Formula, Space group, System, lab value, Method, Result
rhombohedral CdBe2Zn2Se5, R3m, -, -, HISS+SOC, calculated direct band gap 2.676 eV
tetragonal LiCuAl2S4, I-4, -, -, MS0, calculated direct band gap 2.845 eV
monoclinic Ba2SrMg2As4, C2/m, -, -, DFT-HSE06, calculated direct band gap 0.596 eV
rhombohedral ordered Cd0.25Zn0.75Se, R3m, -, "Cd0.25Zn0.75Se (alloy, F-43m): band gap = 2.46 eV (film, 15 K, photoluminescence)", r²SCAN+D3(BJ), calculated direct band gap 1.417 eV
rhombohedral ordered CdS0.2Te0.8, R3m, "uniaxially strained by +1.6% along [1-100], zero transverse strain", -, DFT-r2SCAN, calculated direct band gap 0.690 eV
InAlBP3, P3m1, on the lattice of InAlBAs3, -, DFT-HSE06, calculated direct band gap 0.691 eV
BaYF5, P4/mmm, "-2.25% biaxial strain in the (001) plane, other dimensions held", -, DFT-r2SCAN, calculated direct band gap 7.448 eV
chalcopyrite silver gallium sulfide, -, -, band gap = 2.73 eV, r²SCAN+D3(BJ), calculated direct band gap 1.621 eV
tetragonal Rb2TlPO4, I-42m, -, -, DFT-HSE06, calculated direct band gap 4.452 eV
tetragonal zinc oxide, I4/m, -, ZnO (P63mc): band gap = 3.2 eV (300 K), DFT-HSE06, calculated direct band gap 2.793 eV
rhombohedral Na2TiTeO6, R-3, -, -, CAM-B3LYP+SOC, calculated direct band gap 7.080 eV; isotropic shear modulus μ (Hill approximation) 90.81 GPa; aggregate Young's modulus Y (VRH) 231.6 GPa; C11 329.4 GPa; C12 97.00 GPa; C13 96.57 GPa
Ba3Mg2Cu2P4, P-3m1, -, -, HSE12s, calculated direct band gap 1.396 eV
rhombohedral AuBiS2, R-3m, -1.5% isotropic strain within the (0001) plane, -, DFT-HSE06, calculated direct band gap 2.412 eV; energy relative to the unstrained structure 2.208 meV per atom; average in-plane stress (tensile positive) -0.832 GPa
monoclinic Ge2BiSbTe5, Cm, -, -, MGGAC, calculated direct band gap 0.467 eV
half-Heusler TiPdGe, -, -, -, PBE0, calculated direct band gap 2.706 eV
rhombohedral ordered ZnS0.6Se0.2Te0.2, R3m, -, -, DFT (LDA), calculated direct band gap 0.248 eV